Calculated properties

3C-metallic silver
functional: r2SCAN
longitudinal sound velocity: 3.71 km s⁻¹
transverse elastic wave velocity: 1.68 km s⁻¹
Debye characteristic temperature: 215 K
experiment: longitudinal speed of sound 3.63 km/s (ultrasonic), transverse speed of sound 1.59 km/s (293 K, isotropic solid), Debye temperature 215 K (fcc)

LBO (LBO) (Pna21), at the r²SCAN equilibrium geometry
functional: G0W0@HSE06
computed minimum direct energy gap: 10.46 eV
experiment: optical gap 8.0 eV (single crystal, absorption edge at 155 nm)

Cd2SnO4 (dicadmium stannate) (Pbam)
functional: AM05
cell volume per atom: 12.7 Å³/atom
experiment: volume 12.51 Å³/atom (diffraction)

O11Pb2Se2V2 (P-1)
functional: optB88-vdW
cell volume per atom: 14.2 Å³/atom
experiment: volume 14.04 Å³/atom (293 K, diffraction)